crystal, space group, system, theory, result, experiment
NiZnGa4, "C2/m, #12", (001)-plane biaxial strain: -2.25%, PBEsol, cell parameter a 6.928 Å; b-axis length 3.980 Å; c 7.300 Å; mass per unit volume 7.026 g/cm^3; ⟨dNN⟩ 2.427 Å; d_min(Zn–first shell) 2.535 Å, -
HfTa2C3, "Immm, #71", -, PBEsol, cell parameter a 3.177 Å; b-axis length 4.487 Å; c 9.526 Å; mass per unit volume 14.10 g/cm^3; ⟨dNN⟩ 2.236 Å; d_min(Ta–first shell) 2.234 Å, -
β-SnS, "Cmcm, #63", uniaxially strained by +0.8% along [001], rev-vdW-DF2, cell parameter a 4.071 Å; b-axis length 11.51 Å; c 4.134 Å; mass per unit volume 5.172 g/cm^3; ⟨dNN⟩ 2.603 Å; d_min(S–first shell) 2.603 Å, "unstrained SnS (orthorhombic, Pnma): density 5.08 g/cm³"
Li2NiAlO4, "C2/m, #12", -, PBEsol, cell parameter a 9.618 Å; b-axis length 2.842 Å; c 4.854 Å; mass per unit volume 4.161 g/cm^3; ⟨dNN⟩ 1.938 Å; angle between the a and c axes of the conventional cell 100.3 degrees, -
Mg2CdPI2Cl, P4/mmm, +2% uniaxial strain along [001], PBE, cell parameter a 5.660 Å; c 5.967 Å; mass per unit volume 4.180 g/cm^3; ⟨dNN⟩ 2.830 Å; d_min(Cl–first shell) 2.830 Å; longest Cl–X distance (X = first-shell neighbor) 2.830 Å, -
ordered W0.5Mo0.5S1.5Se0.5, "P3m1, #156", -, PBE+D3(BJ), cell parameter a 3.183 Å; c 12.26 Å; mass per unit volume 7.023 g/cm^3; ⟨dNN⟩ 2.426 Å, -
HfMoN2, "P-6m2, #187", -, r²SCAN, cell parameter a 2.947 Å; c 5.798 Å; mass per unit volume 11.52 g/cm^3; ⟨dNN⟩ 2.202 Å; d_min(Hf–first shell) 2.307 Å; longest Hf–X distance (X = first-shell neighbor) 2.307 Å, -
L12 Fe3Pt, "Pm-3m, #221", 6 GPa, PBE, cell parameter a 3.695 Å; mass per unit volume 11.93 g/cm^3; ⟨dNN⟩ 2.613 Å; d_min(Fe–first shell) 2.613 Å; longest Fe–X distance (X = first-shell neighbor) 2.613 Å; relative volume change -2.929 %, "Fe3Pt (L1_2 cubic, Pm-3m) at ambient pressure: a = 3.73 Å"
hcp La, P63/mmc, +0.8% biaxial strain in the (0001) plane, r²SCAN, cell parameter a 3.854 Å; c 5.977 Å; mass per unit volume 6.001 g/cm^3; ⟨dNN⟩ 3.726 Å; d_min(La–first shell) 3.726 Å; longest La–X distance (X = first-shell neighbor) 3.854 Å, "unstrained La (hcp, P63/mmc): density 6.174 g/cm³"
ordered Hf0.5Ti0.5O2, "Pmc2_1, #26", -, r²SCAN, cell parameter a 3.860 Å; b-axis length 9.331 Å; c 6.134 Å; mass per unit volume 4.364 g/cm^3; ⟨dNN⟩ 1.893 Å; d_min(Hf–first shell) 1.917 Å, Hf0.5Ti0.5O2 (Pbcn): density 7.21 g/cm³
rhombohedral AgBiSe2, R-3m, -0.8% biaxial strain in the (10-10) plane, PBE, cell parameter a 4.213 Å; c 19.68 Å; mass per unit volume 7.883 g/cm^3; ⟨dNN⟩ 2.893 Å; d_min(Se–first shell) 2.865 Å; longest Se–X distance (X = first-shell neighbor) 2.983 Å, "unstrained AgBiSe2 (R-3m): a = 4.165, c = 19.793 Å (diffraction); unstrained AgBiSe2 (room-temperature phase, hexagonal, P-3m1): density 7.94 g/cm³ (298 K, X-ray)"
MoVS3Se, "P3m1, #156", (0001)-plane biaxial strain: -1.2%, PBE+D3(BJ), cell parameter a 3.141 Å; c 11.98 Å; mass per unit volume 5.223 g/cm^3; ⟨dNN⟩ 2.383 Å; d_min(Mo–first shell) 2.384 Å; longest Mo–X distance (X = first-shell neighbor) 2.514 Å, -
LiH2OCl, Cmcm, +1.5% biaxial strain in the (100) plane, PBE, cell parameter a 7.635 Å; b-axis length 7.928 Å; c 7.765 Å; mass per unit volume 1.707 g/cm^3; ⟨dNN⟩ 1.452 Å; d_min(Li–first shell) 2.045 Å, "LiH2OCl (Cmcm): a = 7.583, b = 7.681, c = 7.623 Å (diffraction, on the paper's own axes); unstrained LiH2OCl (phase not stated): density 1.78 g/cm³ (298 K)"
MgSO, "R3m, #160", -, PBEsol, cell parameter a 3.556 Å; c 11.88 Å; mass per unit volume 2.771 g/cm^3; ⟨dNN⟩ 1.883 Å; d_min(O–first shell) 1.719 Å; longest O–X distance (X = first-shell neighbor) 1.719 Å, -
W2MoCrC4, "Pmm2, #25", (001)-plane biaxial strain: -1%, PBEsol, cell parameter a 2.833 Å; b-axis length 5.494 Å; c 4.963 Å; mass per unit volume 12.12 g/cm^3; ⟨dNN⟩ 2.119 Å; d_min(Cr–first shell) 2.093 Å, -
Li3SeS2, "P4/mmm, #123", 20 GPa, PBE, cell parameter a 2.732 Å; c 9.955 Å; mass per unit volume 3.662 g/cm^3; ⟨dNN⟩ 2.500 Å; d_min(Se–first shell) 2.682 Å; longest Se–X distance (X = first-shell neighbor) 2.732 Å, -